In<sub>2</sub>Cu<sub>2</sub>BiSb in P-4m2 by PBEsol -> mean atomic volume 22.3 Å³/atom
CoNi<sub>2</sub>Sb<sub>8</sub> in P-1 by LDA -> mean atomic volume 21.5 Å³/atom
potassium thioarsenate (K<sub>3</sub>AsS<sub>4</sub>) in I-43m by r²SCAN -> mean atomic volume 28.1 Å³/atom
PbZrO3 in R-3, +1% uniaxial strain along [0001] by r²SCAN -> mean atomic volume 17.4 Å³/atom [experiment: unstrained PbZrO3 (Pbam): volume 14.25 Å³/atom (300 K, diffraction)]